With HSE06, we obtain for Ag4LaY (F-43m) (remark: without LO-TO splitting) a highest zone-center phonon of 175 cm⁻¹. With PET-OMAD-S (machine-learned potential), we obtain for Ga2AlB3N2P4 (Cm) (+1.5% biaxial strain in (001), no Poisson relaxation) (remark: without LO-TO splitting) a highest zone-center phonon of 874 cm⁻¹. Calculations on La4Cu3Ge (Pmm2) (+2.4% biaxial strain in (001), no Poisson relaxation) with PET-MAD-S 1.6 (machine-learned potential) (remark: without LO-TO splitting) yield a highest zone-center phonon of 154 cm⁻¹. As measured, RbI (Fm-3m) has a highest zone-centre phonon of 76 cm⁻¹ (film, far-infrared transmission). Calculations on RbI (P63/mmc) with r2SCAN (remark: without LO-TO splitting) yield a highest zone-center phonon of 91 cm⁻¹.